Simulation summary

| compound | symmetry | system | functional | remark | enthalpy of formation [eV per atom] | observed |
|---|---|---|---|---|---|---|
| tetragonal AlPt₂Mg | No. 139 | - | r2SCAN+rVV10 | doubtful: it includes the strain energy of another functional's geometry | -1.00 | - |
| monoclinic V₂Ca₂O₇ | No. 12 | - | r2SCAN+D3(BJ) | - | -3.02 | V2Ca2O7 (P-1): formation enthalpy -3083 kJ/mol (298 K, Kubaschewski's thermochemical tables) |
| orthorhombic TiHfC₂ | No. 59 | - | DFT-HSE06 | doubtful: it includes the strain energy of another functional's geometry | -0.98 | - |
| monoclinic ZrHf₄S₈Te₂ | No. 12 | sheet, 1 layer | BEEF-vdW | doubtful: it includes the strain energy of another functional's geometry | -1.41 | - |
| monoclinic Sn₂TaS₆ | No. 12 | - | DFT-r2SCAN | doubtful: it includes the strain energy of another functional's geometry | -0.70 | - |
| Ga2SSe2 | Cm | - | DFT-r2SCAN | - | -0.73 | - |
| hexagonal Cr₆ZrP₄ | No. 187 | - | DFT-PBEsol | - | -0.66 | - |
| beta-ZrBaF₆ | - | - | DFT-PBEsol | - | -3.86 | - |
| Ni5As2 | Ibam | - | SevenNet-0 (machine-learned potential) | - | -0.27 | Ni5As2 (P63cm): formation enthalpy -251.1 kJ/mol (single crystal, 298.15 K) |
| monoclinic Bi₆Te₇S | No. 8 | - | DFT (LDA) | doubtful: it includes the strain energy of another functional's geometry | -0.17 | - |
| trigonal Bi₃Sc₉CN₂ | No. 164 | - | r2SCAN+SOC | - | -1.00 | - |
| Mg4HfZr3Cu3AgIn4 | R3m | - | DFT-PBEsol | - | -0.11 | - |
| MnZnCr3AlSe8 | R3m | - | DFT (LDA) | doubtful: it includes the strain energy of another functional's geometry | -0.41 | - |
| SrCrO4 | I41/a | - | MS1 | doubtful: it includes the strain energy of another functional's geometry | -2.35 | SrCrO4 (monoclinic, P21/c): formation enthalpy -1435 kJ/mol |
| HfPd4In3 | I4/mmm | - | DFT-r2SCAN | - | -0.66 | - |
| Co3Ni2Si5 | P4/mmm | - | DFT (LDA) | doubtful: it includes the strain energy of another functional's geometry | -0.50 | - |
| CaSi2O5 | P-1 | - | DFT-r2SCAN | - | -3.12 | formation enthalpy -2483 kJ/mol, or -3.217 eV per atom (by high-temperature oxide melt calorimetry) |
| orthorhombic ScGeSe₃ | No. 36 | - | r2SCAN+rVV10 | - | -1.04 | - |
| orthorhombic Ni₂Nb₂GeSi | No. 26 | - | MACE-MPA-0 (machine-learned potential) | - | -0.62 | - |
| LaFeCN | P4/nmm | - | PET-OMat-S (machine-learned potential) | - | -0.61 | - |
| tetragonal Pd₈Te | No. 139 | - | DFT-PBEsol | - | -0.15 | - |
| orthorhombic Al₂SSe₂ | No. 44 | - | SCAN | doubtful: it includes the strain energy of another functional's geometry | -1.07 | - |
| Ca8ZnCd3Si4 | Pm-3m | - | DFT-r2SCAN | - | -0.39 | - |
| LiSr2RuO6 | I4/m | - | DFT (LDA) | doubtful: it includes the strain energy of another functional's geometry | -2.35 | - |
| monoclinic ZrPbO₃ | No. 14 | - | r2SCAN+rVV10 | - | -2.74 | - |
| Fe2Al3Si | Fd-3m | - | DFT-HSE06 | - | 0.01 | - |
| tetragonal AgV₄S₈ | No. 119 | - | DFT-HSE06 | doubtful: it includes the strain energy of another functional's geometry | -0.78 | - |
| TaPt | P4/nmm | - | DFT-HSE06 | doubtful: it includes the strain energy of another functional's geometry | -0.78 | - |
| ScFeSi | I4/mmm | - | DFT-HSE06 | doubtful: it includes the strain energy of another functional's geometry | -0.31 | - |
| monoclinic W₃Ta₂S₁₀ | No. 8 | sheet, 1 layer | r2SCAN-L | doubtful: it includes the strain energy of another functional's geometry | -0.99 | - |
| rhombohedral BaSb₂Al₂O₇ | No. 155 | - | DFT-r2SCAN | - | -2.61 | - |
| hexagonal Zn₃CuSc₃Si₂ | No. 189 | - | BEEF-vdW | doubtful: it includes the strain energy of another functional's geometry | -0.55 | - |